Ti3Pt4Sb4 (I-42m) by HSE => computed E<sub>g</sub>^dir 1.72 eV, computed band gap including spin-orbit coupling 1.37 eV
proustite (silver orthothioarsenite) by HSE => computed E<sub>g</sub>^dir 2.44 eV; vs measured: smallest direct gap = 2.17 eV (optical absorption)
scandium indium aluminum oxide (ScInAl<sub>2</sub>O<sub>6</sub>) (P2<sub>1</sub>/m, #11) by HSE => computed E<sub>g</sub>^dir 5.14 eV
Mg<sub>5</sub>SeS<sub>4</sub> (R-3m, #166) by HSE06+D3 => computed E<sub>g</sub>^dir 4.11 eV, mass per unit volume 3.17 g/cc